r²SCAN predicts that AlGaPAs (#160) has a volume of 21.6 Å³ per atom.
LAK gives Al6CuCo (#187) (2.5 GPa) a volume of 14.3 Å³ per atom.
GFN1-xTB (tight binding) gives ordered In0.2Ga0.8P (#160) (1.5 GPa) a volume of 22.5 Å³ per atom.
PBE+D3 gives Ge9Si (R3m) a volume of 23.4 Å³ per atom.
Measurements on GeS (Pnma) find a volume of 20.48 Å³/atom (diffraction). LDA predicts that GeS (#63) has a volume of 18.4 Å³ per atom.
MACE-MPA-0 (machine-learned potential) gives 4H-GeC (P63mc) (+1% biaxial strain in the (0001) plane) a volume of 12.6 Å³ per atom.
Experiment gives CdTe (F-43m) a volume of 34.01 Å³/atom (diffraction). Stillinger-Weber (force field) predicts that cinnabar CdTe has a volume of 32.1 Å³ per atom.
r²SCAN predicts that Ga4Br7 (#166) has a volume of 32.0 Å³ per atom.
In experiments on unstrained GaAs (F-43m), the volume is 22.59 Å³/atom (diffraction). bond-order (force field) predicts that GaAs (biaxially strained by +2% in the (001) plane) has a volume of 23.2 Å³ per atom.
GGA-PBE gives ordered InP0.5Sb0.5 (#31) a volume of 31.1 Å³ per atom.
GGA-PBEsol gives Mo2Ti2Si3Ge (Pm) (-1% biaxial strain in the (001) plane) a volume of 14.7 Å³ per atom.
PET-OMat-S (machine-learned potential) gives Hg2Cd2S3Se (#156) (biaxially strained by -2% in the (10-10) plane) a volume of 27.0 Å³ per atom.